{"compound": "Sb2Se2Te", "space_group": "Cm", "method": "rev-vdW-DF2", "atomic volume [Å^3/atom]": 28.9, "experimental value": "Sb2Se2Te (R3m): volume 28.79 Å³/atom (diffraction)"}